HSE06@PBE predicts that Sr2H2ClBr (P4mm) (+0.8% uniaxial deformation along [100]) has a theoretical lowest direct band-gap energy E_dir of 5.045 eV.

GLLB-SC predicts that Mg2PBr (R3m) (under biaxial strain of -3% in the (11-20) plane, other dimensions fixed) has a theoretical lowest direct band-gap energy E_dir of 1.927 eV.

GW (G0W0 from PBE) gives epsilon-FeSi (P213) (-3% uniaxial strain along [001]) (remark: doubtful: the step to a band edge, which was taken from another method's bands, may not hold here) a theoretical lowest direct band-gap energy E_dir of 0.156 eV. Experimentally, unstrained FeSi (P213) has a smallest direct gap of 0.08 eV (single crystal, 4.2 K, infrared reflectivity and THz spectroscopy).

r²SCAN gives BeCdSeS (Pmm2) a theoretical lowest direct band-gap energy E_dir of 2.117 eV.

GGA-PBEsol gives TaVO5 (I4mm) (in the TaNbO5 lattice) (remark: doubtful: the gap is so narrow that the bands may be crossed or inverted) a theoretical lowest direct band-gap energy E_dir of 0.055 eV.

WC gives B1 magnesium sulfide a theoretical lowest direct band-gap energy E_dir of 3.726 eV.

HSE06@PBE predicts that Sr2ZrHfO6 (Amm2) (starting from the Amm2 structure) has a theoretical lowest direct band-gap energy E_dir of 5.802 eV.

PBEsol+D3 gives zinc sulfide (ZnS) (P3m1) (+1.6% uniaxial deformation along [1-100]) a theoretical lowest direct band-gap energy E_dir of 2.193 eV. Measurements on unstrained ZnS (F-43m) find a band gap of 3.7 eV (295 K, optical transmission).

HSE06@PBE predicts that CdSnO2 (P4/nmm) (at a pressure of 1.5 GPa) has a theoretical lowest direct band-gap energy E_dir of 1.690 eV.

HSE06 gives Ga2AlN3 (P3m1) (P3m1 order with 33% unlike pairs) a theoretical lowest direct band-gap energy E_dir of 3.762 eV. Experiment gives Ga2AlN3 (alloy, P63mc) a band gap of 4.09 eV (film, photoluminescence peak).

HSE06@PBE predicts that ZrGeO4 (P21212) has a theoretical lowest direct band-gap energy E_dir of 4.511 eV.

HSE06 predicts that a sheet of ZrAsBr (+4% biaxial strain in its plane) has a theoretical lowest direct band-gap energy E_dir of 2.685 eV.

revPBE predicts that high quartz (silica) ((10-10) biaxial strain, ε = -3%) has a theoretical lowest direct band-gap energy E_dir of 6.192 eV. Experimentally, unstrained SiO2 (P42/mnm) has an optical gap of 8.75 eV (single crystal, 290 K, optical absorption threshold).

HSEsol gives cubic perovskite lead metastannate a theoretical lowest direct band-gap energy E_dir of 3.637 eV. As measured, PbSnO3 (Fd-3m) has a band gap of 2.8 eV (powder, UV-vis diffuse reflectance).

r²SCAN predicts that Ga5AlP4As2 (Cm) has a theoretical lowest direct band-gap energy E_dir of 1.774 eV.

HSE06@PBE predicts that Ag2PbO2 (C2/c) (-1% uniaxial strain along [100]) has a theoretical lowest direct band-gap energy E_dir of 2.739 eV.